{"formula": "ordered Si0.5Ge0.5", "sg": "R-3m", "xc": "PW91", "volume per atom [Å³ per atom]": 22.1}
{"formula": "AlN", "sg": "F-43m", "measured": "AlN (P63mc): volume 10.43 Å³/atom (diffraction)", "xc": "PBEsol", "volume per atom [Å³ per atom]": 10.6}
{"formula": "GeCrTe3", "sg": "R-3", "measured": "volume 27.36 Å³/atom (270 K, diffraction)", "xc": "PET-OMat-S+D3(BJ) (machine-learned potential)", "volume per atom [Å³ per atom]": 26.4}
{"formula": "Ga2Al3P2As3", "sg": "Cm", "xc": "MACE-MPA-0 (machine-learned potential)", "volume per atom [Å³ per atom]": 22.3}
{"formula": "cubic BP", "measured": "volume 11.77 Å³/atom (diffraction)", "xc": "PBEsol", "volume per atom [Å³ per atom]": 11.5}
{"formula": "cubic Heusler Mn3Ge", "sg": "Fm-3m", "xc": "r2SCAN", "remark": "doubtful", "volume per atom [Å³ per atom]": 14.0}
{"formula": "MgSbSe3", "sg": "R-3", "xc": "PBE+D3(BJ)", "volume per atom [Å³ per atom]": 25.8}
{"formula": "CoNiCu", "sg": "Imm2", "xc": "PET-OMat-S (machine-learned potential)", "volume per atom [Å³ per atom]": 11.1}
{"formula": "fcc Au", "measured": "volume 16.96 Å³/atom (diffraction)", "xc": "WC", "volume per atom [Å³ per atom]": 17.4}
{"formula": "ordered W0.5Mo0.5Te2", "sg": "Pmma", "xc": "vdW-DF2", "volume per atom [Å³ per atom]": 30.3}
{"formula": "In3PAsSb", "sg": "P3m1", "xc": "PBE", "volume per atom [Å³ per atom]": 30.8}
{"formula": "CoPdNi4Si12", "sg": "Cmmm", "xc": "r2SCAN", "volume per atom [Å³ per atom]": 13.3}
{"formula": "AlSb", "sg": "F-43m", "measured": "volume 28.86 Å³/atom (diffraction)", "xc": "r2SCAN", "volume per atom [Å³ per atom]": 29.6}
{"formula": "ordered Ge0.75Sn0.25", "sg": "P3m1", "xc": "PBEsol", "volume per atom [Å³ per atom]": 25.7}
{"formula": "Ti3SnS8", "sg": "P-3m1", "xc": "optB88-vdW", "volume per atom [Å³ per atom]": 20.5}
{"formula": "Sc2FeCoO6", "sg": "R3", "xc": "PBEsol", "volume per atom [Å³ per atom]": 10.3}
{"formula": "GeTiO3", "sg": "R-3", "xc": "SevenNet-0 (machine-learned potential)", "volume per atom [Å³ per atom]": 15.0}
{"formula": "V2WTi", "sg": "Fm-3m", "xc": "PBE", "volume per atom [Å³ per atom]": 14.9}
{"formula": "NaI", "sg": "Fm-3m", "measured": "volume 33.90 Å³/atom (diffraction)", "xc": "SevenNet-0 (machine-learned potential)", "volume per atom [Å³ per atom]": 34.5}
{"formula": "Al2InGa3P6", "sg": "Cm", "xc": "r2SCAN", "volume per atom [Å³ per atom]": 21.5}
{"formula": "ordered Sn0.25Si0.75O2", "sg": "C2/m", "xc": "PBEsol", "volume per atom [Å³ per atom]": 8.9}
{"formula": "ordered In0.25Al0.75As", "sg": "Amm2", "xc": "PET-OMAD-S (machine-learned potential)", "volume per atom [Å³ per atom]": 24.1}
{"formula": "LiS", "sg": "P6_3/mmc", "xc": "PBEsol", "volume per atom [Å³ per atom]": 15.8}
{"formula": "rock salt TiN", "sg": "Fm-3m", "measured": "volume 9.51 Å³/atom (diffraction)", "xc": "PBE", "volume per atom [Å³ per atom]": 9.6}